Simulation summary

When SnGeSi2O8 [Cmmm] (+1.6% biaxial strain in (001), no Poisson relaxation) is calculated with HSE03, the calculated band gap is 3.39 eV. We ran HSE06 on cubic perovskite BTO and found that its calculated band gap is 3.06 eV. In experiments on it, the band gap is 3.41 eV (thermal gap from high-temperature equilibrium conductivity (above 600 C), conductivity minimum vs PO2). When TiSi2O6 [C2] is calculated with HSE06, the calculated band gap is 6.10 eV. We ran PBE0 on CsPbFBr2 [P4/mmm] and found that its calculated band gap is 3.11 eV. When WMo2S6 [P3m1] (under uniaxial strain of +2% in the [11-20] direction, other dimensions fixed) is calculated with GFN1-xTB (tight binding) (remark: doubtful: it relaxed to a cell whose proportions differ from the given one's by over 8%), the calculated band gap is 0.65 eV. We ran AM05 on TaSbO5 [Pm] and found that its calculated band gap is 1.00 eV. We ran r2SCAN on V3Mn [Cmmm] (under uniaxial strain of +2.4% in the [001] direction, other dimensions fixed) and found that its calculated band gap is 0.00 eV. When beta-lithium antimonide (-1.2% biaxial strain parallel to (111)) is calculated with PBE, the calculated band gap is 0.70 eV. As measured, unstrained Li3Sb (β, Fm-3m) has a band gap of 1.25 eV. When YCr6Ge6 [P6/mmm] (under uniaxial strain of +1% in the [0001] direction, other dimensions fixed) is calculated with PBEsol, the calculated band gap is 0.00 eV. In experiments on unstrained YCr6Ge6 (P6/mmm), the band gap is 0 eV (a metal, no gap). We ran LDA on FePd2Pt [Fmmm] (nonmagnetic calculation) and found that its calculated band gap is 0.00 eV. When thortveitite-type In2Ge2O7 [C2/m] is calculated with HSE06@PBE, the calculated band gap is 3.44 eV. Experiment gives it a band gap of 4.43 eV. We ran LDA on ZrWTe8 [P422] (+1.6% strain applied along the [110] axis) and found that its calculated band gap is 0.00 eV. We ran r2SCAN+D3(BJ)-ATM on ordered InP0.2As0.8 [I-4] (+2% biaxial strain parallel to (001)) (remark: doubtful: the gap is so narrow that the bands may be crossed or inverted) and found that its calculated band gap is 0.11 eV. We ran GW (G₀W₀@PBE) on CdI2-type hafnium disulphide and found that its calculated band gap is 1.89 eV. Experiment gives HfS2 (P-3m1) a band gap of 1.96 eV (1T octahedral layered). When Si3C2 [R3m] is calculated with LDA, the calculated band gap is 0.00 eV. When CdCl2-type nickel(II) chloride [R-3m] is calculated with LDA, the calculated band gap is 0.63 eV. In experiments on it, the band gap is 4.7 eV (single crystal, 100 K, photoconductivity). We ran LDA on WSiC2 [P3m1] (at 8 gigapascals) and found that its calculated band gap is 0.00 eV. When TaInO2 [P-6m2] is calculated with r2SCAN+rVV10, the calculated band gap is 0.00 eV. We ran r2SCAN on GeO2 [P63/mmc] and found that its calculated band gap is 3.57 eV. As measured, GeO2 (rutile, P42/mnm) has a band gap of 4.68 eV. We ran HSE06 on tetragonal PTO [P4mm] (-1.5% strain applied along the [100] axis) and found that its calculated band gap is 3.24 eV. When HfTi2MoN4 [P3m1] (at 4.5 gigapascals) is calculated with SCAN, the calculated band gap is 0.00 eV. When BiBr3 (bismuth tribromide) [C2/m] is calculated with LDA, the calculated band gap is 2.51 eV. We ran optB86b-vdW on HfZrN [Cmmm] and found that its calculated band gap is 0.00 eV. We ran PBE on Ni2PI [Pmn21] (on the lattice of Cr2PI) and found that its calculated band gap is 0.00 eV.